Calculated properties

HSE06 hybrid DFT run on Ti₂HfBa₃O₉ (P4/mmm, #123), +6.75% shear strain between [100] and [001] finished: calculated electronic band gap = 3.01 eV
SCAN run on B2 RuHf finished: V/N = 16.4 A^3/atom; vs experiment: volume = 16.77 Å³/atom (diffraction)
PET-MAD-S 1.6 (machine-learned potential) run on chalcopyrite ZnSiAs₂, -1% biaxial strain in the (100) plane finished: V/N = 21.3 A^3/atom
GGA-PBEsol run on MnNi₃ (Pm-3m, #221), on the lattice of Be3Mn finished: D(E) averaged from about 0.2 eV below to about 0.2 eV above E_F = 0.976 states/eV per atom, mean Fermi speed = 2.531 10⁵ m/s, spin polarisation near the Fermi level = 45.35 %, max. atomic spin moment m_s = 2.342 μ_B; vs experiment: unstrained MnNi3 (phase not stated): ordered moment = 3.2 μB (for Mn, ordered alloy, approximate, neutron diffraction and magnetization)
HSE06@PBE run on GeSb₂Te₄, two-dimensional structure (remark: doubtful) finished: E_vac − E_CBM = 4.06 eV
optB88-vdW run on AlBiS₃ (R3c, #161), at 1 GPa finished: calculated lowest direct band-gap energy E_dir = 1.754 eV
GGA-PBEsol run on TaNiGa2 (I4/mmm) finished: V/N = 14.5 A^3/atom
GGA-PBEsol run on Sc₂YLaO₆ (Cm, #8), +0.75% uniaxial strain along [100] finished: electron effective mass = 1.40 m₀
GGA-PBEsol run on Al₃P₂As (P3m1, #156), +1.12% shear strain between [11-20] and [1-100] finished: average distance from each atom to its closest neighbor = 2.381 Å, d_min(As–first shell) = 2.421 Å, longest As bond length in the first coordination shell = 2.454 Å
GGA-PBEsol run on LiRb₂SbI₆ (Fm-3m, #225) finished: V/N = 40.4 A^3/atom
r2SCAN meta-GGA run on GaMn₃N (Pm-3m, #221), spins alternating (111) planes finished: net spin moment = 0.00 Bohr magnetons per atom
r2SCAN+rVV10 run on In₄S₃Te₃ (C2/m, #12), -1% biaxial strain in the (100) plane finished: lattice constant a = 20.18 Å, lattice constant b = 3.925 Å, unit cell dimension c = 6.992 Å, density = 5.653 g/cm³, average distance from each atom to its closest neighbor = 2.660 Å, d_min(Te–first shell) = 2.796 Å